DFT results

With HSE06+D3, we obtain for hcp Sc (P63/mmc) a total magnetic moment per atom of 0.71 Bohr magnetons per atom.
Calculations on europium phosphate (P21/c) with LDA yield a total magnetic moment per atom of 1.00 Bohr magnetons per atom.
With r²SCAN0, we obtain for titanium monoboride (Pnma) a total magnetic moment per atom of 0.00 Bohr magnetons per atom.
With r²SCAN, we obtain for CdI2-type nickel ditelluride a total magnetic moment per atom of 0.00 Bohr magnetons per atom.
With rVV10, we obtain for chromium tetraphosphide (C2/c) (remark: in its own antiferromagnetic order) a total magnetic moment per atom of 0.00 Bohr magnetons per atom.
Calculations on Ni2In-type MnPtGa with B3LYP yield a total magnetic moment per atom of 1.42 Bohr magnetons per atom. Experimentally, it has a saturation moment per atom of 0.8767 μB (Ni2In type, powder, 4 K, VSM magnetometry).
With PBE+D3, we obtain for LaCoGe3 (I4mm) a total magnetic moment per atom of 0.00 Bohr magnetons per atom.
With vdW-DF2, we obtain for nickel sulfate (Cmcm) (remark: in its own antiferromagnetic order) a total magnetic moment per atom of 0.00 Bohr magnetons per atom.
Calculations on monoclinic double perovskite Sr2YbNbO6 with PBE0 (remark: in its own antiferromagnetic order) yield a total magnetic moment per atom of 0.00 Bohr magnetons per atom.
Calculations on EuIrGe3 (europium iridium germanide) (I4mm) with HSE06 yield a total magnetic moment per atom of 1.39 Bohr magnetons per atom. When it is measured, the saturation moment per atom is 1.4 μB (single crystal, in a saturating field, high-field magnetization).
With PBE, we obtain for Tl2CeP2S7 (P21/c) a total magnetic moment per atom of 0.08 Bohr magnetons per atom.
Calculations on Mn2ZnAs2 (manganese zinc arsenide) (P-3m1) with vdW-DF2 (remark: it relaxed far from the starting structure; in its own antiferromagnetic order) yield a total magnetic moment per atom of 0.00 Bohr magnetons per atom.